When a (112)-oriented Sc3OsC4 surface in Immm, orthorhombic is calculated with r2SCAN+rVV10, the surface energy is 2.0 J/m².
When Cd3Zn2Se4S in Imm2 is calculated with DD-r2SCANH with spin-orbit coupling, the excess of the least direct gap over the band gap by DD-r2SCANH is 0.00 eV.
When the neutral point defect V(Ag) in CuAu-ordered AgInS2 is calculated with r2SCAN+rVV10, the change of the net moment by a vacancy is 0.00 μB.
We ran r2SCAN+rVV10 on famatinite Cu3SbS4 in I-42m, tetragonal and found that its formation energy is -0.3 eV per atom. Experiment gives it a formation enthalpy of -248 kJ/mol (powder, 298 K, EMF).